Task: estimate the PET-OMAD-S (machine-learned potential) result for SnZnAg (F-43m).
Answer: polycrystalline longitudinal sound velocity 3.333 km/s, speed of sound (shear waves, polycrystal) 1.177 km/s and elastic Debye temperature θD 144.9 K

Experimentally, FePd3 (Pm-3m) has a band gap of 0 eV (a metal, no gap).
Task: estimate the rSCAN result for FePd3 (R-3m).
Answer: calculated E_gap 0.00 eV

Q: What does HSE06 hybrid DFT give for Sc2LaBaO6 (Fm-3m)?
A: The compression modulus is 149 GPa.

Q: What does r2SCAN meta-GGA give for NiW (P4/mmm)?
A: The formation enthalpy is 0.12 eV per atom.

Q: What does r2SCAN+D3(BJ) give for Cd5OS4 (I-4m2)?
A: The atomic volume is 22.8 Å³/atom.

In the lab, RbBrCl2 (phase not stated) shows a formation enthalpy of -116.2 kcal/mol (298 K).
Q: What does DFT (PBEsol) give for RbBrCl2 (P63/mmc)?
A: The formation enthalpy is -1.14 eV per atom.

When unstrained MgO (Fm-3m) is measured, the volume is 9.34 Å³/atom (diffraction).
Task: estimate the BLYP+D3 result for MgO (P4_2/mnm) (-0.5% uniaxial strain along [110]).
Answer: atomic volume 12.9 Å³/atom

Q: What does DFT (PBEsol) give for ordered Ga0.75Al0.25P (Amm2) (remark: without LO-TO splitting)?
A: The top zone-centre optical mode is 437 cm⁻¹.

Q: What does r2SCAN meta-GGA give for CuRbSe (P6_3/mmc)?
A: The lowest zone-center optical phonon frequency (negative if imaginary) is 58.35 cm⁻¹.

Q: What does DFT (PBEsol) give for Al2GaPAs2 (I-4m2) (+1.2% biaxial strain in the (001) plane)?
A: The strain energy is 2.137 meV/atom and the average in-plane stress (σxx + σyy)/2 (tensile > 0) is 1.342 GPa.

Q: What does r2SCAN meta-GGA give for ZnCdMg2O4 (I-42m) (+0.8% biaxial strain in the (001) plane) (remark: without LO-TO splitting)?
A: The top zone-centre optical mode is 527 cm⁻¹.

Task: estimate the HSE06 hybrid DFT result for Ga4PSb3 (Cm) (-1.6% biaxial strain in the (001) plane).
Answer: atomic volume 26.1 Å³/atom

Q: What does PBEsol+D3(BJ) give for CdKP (P6_3/mmc)?
A: The lowest zone-center optical phonon frequency (negative if imaginary) is 53.80 cm⁻¹.

Q: What does DFT (PBEsol) give for ZrYPSe (R3m)?
A: The electron-phonon resistivity at 300 K is 48.0 μΩ·cm.

Task: estimate the rev-vdW-DF2 result for InCrHf2 (P4/mmm) (+2.4% uniaxial strain along [100]).
Answer: atomic volume 18.9 Å³/atom

Q: What does optB88-vdW give for ordered Cs0.4Rb0.6H (C2/m)?
A: The calculated E_gap is 2.69 eV.